First-principles data

zinc-blende AlP [F-43m, cubic], +2.4% biaxial strain parallel to (001) | PBEsol | density 2.305 g/cm³ | mean distance to the nearest neighbour 2.386 Å | shortest distance from P to its first shell of neighbours 2.386 Å | longest distance from P to its first shell of neighbours 2.386 Å | strain normal to the (001) plane -2.556 %; vs measured: unstrained AlP (cubic, F-43m): density 2.4 g/cm³ (300 K)
Ga2AlP3 [P3m1] | PBEsol+D3(BJ) | theoretical smallest direct gap 1.829 eV
TiTaGe2 [P4/mmm, tetragonal] | PBE | theoretical band gap 0.0 eV
HfWMoC2 [R3m], on the lattice of TiWMoC2 | optB88-vdW | theoretical band gap 0.0 eV
Ga3P2Sb [I-4m2] | GW (G0W0 from PBE) | theoretical smallest direct gap 1.190 eV; vs measured: Ga3P2Sb (alloy, F-43m): band gap 1.65 eV (film)
ordered Sc0.5Al0.5N [P3m1, trigonal] | revTPSS | volume 13 Å³/atom
AlBNP [R3m, rhombohedral] | HSE06@PBE | theoretical smallest direct gap 2.513 eV
LaCu2 [P6/mmm, hexagonal] | PBEsol | elastic Debye temperature 204.4 K
B1 ScS, 8 GPa | PBEsol | theoretical band gap 0.0 eV; vs measured: ScS (Fm-3m) at ambient pressure: band gap 0 eV (a metal, no gap)
PbTiO3 [P4mm, tetragonal], 8 GPa | PBEsol | hole mass (harmonic mean over directions) 0.412 m_e | shear modulus (Hill average) 80.64 GPa | Young's modulus (Hill average) 210.8 GPa | elastic constant C11 350.6 GPa | elastic constant C12 142.7 GPa; vs measured: PbTiO3 (P4mm) at ambient pressure: Young's modulus 81 GPa (298 K); PbTiO3 (perovskite, P4mm) at ambient pressure: C12 97 GPa (300 K, Brillouin scattering); PbTiO3 (tetragonal, P4mm) at ambient pressure: C11 237 GPa
B3 BeS | PBEsol | bulk modulus 97 GPa; vs measured: bulk modulus 105 GPa
hexagonal close-packed Mg | PBEsol | phonon-limited resistivity at 300 K 4 μΩ cm; vs measured: resistivity 4.4 μΩ cm (hcp)
NaTiS2 [R-3m, rhombohedral] | PBEsol | volume 18 Å³/atom; vs measured: volume 17.87 Å³/atom (diffraction)
rorisite (CaFCl) [P4/nmm], -1.5% biaxial strain in the (001) plane | PBEsol | lattice constant a 3.794 Å | lattice constant c 6.897 Å | density 3.163 g/cm³ | mean distance to the nearest neighbour 2.518 Å | shortest distance from Ca to its first shell of neighbours 2.326 Å | longest distance from Ca to its first shell of neighbours 2.326 Å; vs measured: unstrained CaFCl (P4/nmm): a = 3.894, c = 6.818 Å
wurtzite MgSe [P63mc] | PBE | theoretical band gap 2.6 eV; vs measured: MgSe (zinc blende, F-43m): band gap 4.05 eV (300 K)
2H-CuGaO2 | LDA | volume 11 Å³/atom; vs measured: CuGaO2 (R-3m): volume 11.32 Å³/atom (diffraction)